Calculated properties

Task: estimate the HSE06 result for a Pb_V center in VNbO₄ (space group C2/c) (1 in every 4 substituted) (remark: doubtful).
Answer: computed maximum gap around the Fermi energy 1.083 eV

Q: What does HSE06 give for an Al_Pb center (site 1 of 2) in MgPb₄S₅ (space group C2/m) (1 in every 12 substituted)?
A: The computed maximum gap around the Fermi energy is 1.057 eV and the computed E_gap (HOMO-LUMO) is 0.000 eV.

Task: estimate the RS-DDH result for a Mg_Ca[0] center in CaMg₂PBi (space group P3m1) (periodic cell with 45 atoms).
Answer: computed maximum gap around the Fermi energy 0.996 eV and computed E_gap (HOMO-LUMO) 0.996 eV

Q: What does LDA give for Se substituting for N in wurtzite AlN (space group P63mc) (1 in 24)?
A: The computed maximum gap around the Fermi energy is 3.781 eV and the computed E_gap (HOMO-LUMO) is 0.000 eV.
In experiments on undoped AlN (wurtzite, P63mc), the band gap is 6.2 eV (298 K).

Q: What does DSH give for K₂MgC₂O₆ (space group R3̄m)?
A: The computed maximum gap around the Fermi energy is 9.392 eV and the computed E_gap (HOMO-LUMO) is 9.392 eV.

Task: estimate the HSE06 result for a Cd_Zn center in Sc₂ZnSnN₄ (space group Pm) (1 in every 4 substituted).
Answer: computed maximum gap around the Fermi energy 1.935 eV and computed E_gap (HOMO-LUMO) 1.935 eV

Task: estimate the r²SCAN+SOC result for wurtz-stannite Cu₂CdSiSe₄.
Answer: computed maximum gap around the Fermi energy 0.777 eV and computed E_gap (HOMO-LUMO) 0.777 eV

Task: estimate the r²SCAN0 result for Cd₅B₃O₉F (space group Cm).
Answer: computed maximum gap around the Fermi energy 4.510 eV and computed E_gap (HOMO-LUMO) 4.510 eV

Task: estimate the DD-r²SCANH result for vanadium at the germanium position in Tl₂GeSe₃ (space group P1̄) (1 in every 6 substituted).
Answer: computed maximum gap around the Fermi energy 2.080 eV, computed E_gap (HOMO-LUMO) 2.080 eV, total spin moment m_s of the cell 1 Bohr magnetons and highest spin magnetic moment among all atomic sites 1.136 Bohr magnetons
In experiments on undoped Tl2GeSe3 (triclinic, P-1), the band gap is 1.7 eV.

Q: What does HSE06 give for a N_Ga[0] center in ordered Ga₀.₄Al₀.₆N (space group I4̄m2) (periodic cell with 50 atoms)?
A: The computed maximum gap around the Fermi energy is 1.302 eV and the computed E_gap (HOMO-LUMO) is 1.302 eV.
Experiment gives Ga0.4Al0.6N (alloy, wurtzite, P63mc) a band gap of 4.72 eV (film, 295 K, optical transmission).

Q: What does HSE06 give for KGeTe3 (space group P-1)?
A: The computed maximum gap around the Fermi energy is 1.311 eV and the computed E_gap (HOMO-LUMO) is 1.311 eV.

Q: What does HSE06 give for an As_S center (site 2 of 3) in Sr₂ZnS₃ (space group Pnma) (1 in every 24 substituted)?
A: The computed maximum gap around the Fermi energy is 1.376 eV, the computed E_gap (HOMO-LUMO) is 1.060 eV, the total spin moment m_s of the cell is 1 Bohr magnetons and the highest spin magnetic moment among all atomic sites is 0.391 Bohr magnetons.